Computed values

C<sub>7</sub>PbSi<sub>4</sub> in Amm2
functional: PET-OMat-S (machine-learned potential)
remark: doubtful: it includes the strain energy of another functional's geometry
formation energy per atom: 1.08 eV/atom

CuFe<sub>2</sub>Ru<sub>9</sub> in P4/mmm
functional: SCAN
remark: doubtful
magnetization M: 0.06 μ_B/atom

wolframite indium tantalate
functional: r²SCAN
V/N: 12.2 Å³ per atom
measured: volume 11.98 Å³/atom (diffraction)

AlO<sub>4</sub>W in Cmmm
functional: r²SCAN
density of states within about 0.2 eV of the Fermi energy: 0.159 states/eV per atom

HgMn<sub>2</sub>S<sub>2</sub>Te in Imm2
functional: HSE06
remark: not the ground state
maximum site-projected spin moment: 4.486 Bohr magnetons

AsBiLa<sub>2</sub> in Fd-3m
functional: PBEsol
formation energy per atom: -1.28 eV/atom

Co<sub>4</sub>PSi<sub>3</sub>Y<sub>2</sub> in P4mm, AFM, alternating (001) planes
functional: SOGGA
density of states within about 0.2 eV of the Fermi energy: 0.621 states/eV per atom
spin polarization near the Fermi level: 15.09 %
maximum site-projected spin moment: 0.295 Bohr magnetons
E − E(FM start): 0.00 meV per Co atom

HgMgSe<sub>3</sub>Zn in Imm2, in the MgHgZnS<sub>3</sub> lattice
functional: HSE06
calculated E<sub>g</sub>^dir: 2.038 eV

AuIn<sub>4</sub>P<sub>2</sub> in C2/m
functional: HSE06
remark: doubtful: it relaxed to a cell whose proportions differ from the given one's by over 8%
density of states within about 0.2 eV of the Fermi energy: 0.203 states/eV per atom

BrI<sub>3</sub>Mg<sub>4</sub>Te<sub>2</sub> in Cm
functional: GW (G0W0@r2SCAN)
calculated E<sub>g</sub>^dir: 2.911 eV

MnNi<sub>5</sub>Pt<sub>2</sub> in Cmmm
functional: MACE-MPA-0 (machine-learned potential)
lowest optical phonon frequency at Γ (imaginary shown as negative): 78.79 cm-1

S<sub>2</sub>Sc<sub>6</sub>Se<sub>2</sub>Te<sub>5</sub> in C2/m
functional: rev-vdW-DF2
V/N: 26.8 Å³ per atom

Pt<sub>4</sub>Rb<sub>2</sub>S<sub>5</sub>Se in Cm
functional: r2SCANh
calculated E<sub>g</sub>^dir: 2.050 eV

Sr2Ag2TiSe5 in C2/m
functional: r²SCAN
Ag-site bond length averaged over the 4 nearest neighbours: 2.713 angstrom

VSe2 in R3m
functional: r2SCAN+D3(BJ)
magnetization M: 0.33 μ_B/atom

Co<sub>4</sub>Si<sub>5</sub>V in P3m1
functional: MACE-MPA-0 (machine-learned potential)
formation energy per atom: -0.35 eV/atom

BaSe<sub>3</sub>Sm<sub>2</sub> in P-3m1
functional: PET-OMat-S (machine-learned potential)
G<sub>VRH</sub>: 27.52 GPa
polycrystalline Young's modulus (Hill): 71.21 GPa
C<sub>11</sub>: 91.95 GPa
C<sub>12</sub>: 33.89 GPa
C<sub>13</sub>: 45.79 GPa
C<sub>33</sub>: 83.40 GPa

Ag2Bi2ZrO4Se2 in I4/mmm, +1.5% biaxial strain in the (001) plane
functional: BEEF-vdW
effective mass of electrons: 0.22 m₀

SSeW in P3m1
functional: DD-r2SCANH
calculated E<sub>g</sub>^dir: 1.602 eV
measured: SSeW (alloy, P63/mmc): optical gap 1.77 eV (1 layer, micro-photoluminescence peak)

HfN<sub>2</sub>Zr in C2/m, +1% biaxial strain in (001), no Poisson relaxation
functional: PBEsol
calculated E<sub>gap</sub>: 0.00 eV

tetragonal bilayer lanthanum nickelate
functional: optB88-vdW
remark: doubtful: it includes the strain energy of another functional's geometry
formation energy per atom: -2.78 eV/atom

GeSe in P63/mmc
functional: HSE06
density of states within about 0.2 eV of the Fermi energy: 0.106 states/eV per atom

CuF<sub>6</sub>La in R-3
functional: SevenNet-l3i5 (machine-learned potential)
remark: doubtful: it relaxed to a cell whose proportions differ from the given one's by over 8%
G<sub>VRH</sub>: 16.83 GPa
polycrystalline Young's modulus (Hill): 32.75 GPa
C<sub>11</sub>: 28.61 GPa
C<sub>12</sub>: -11.48 GPa
C<sub>13</sub>: 8.98 GPa
C<sub>33</sub>: 39.16 GPa

Cd<sub>3</sub>OSn in Pm-3m
functional: PBEsol
formation energy per atom: -0.16 eV/atom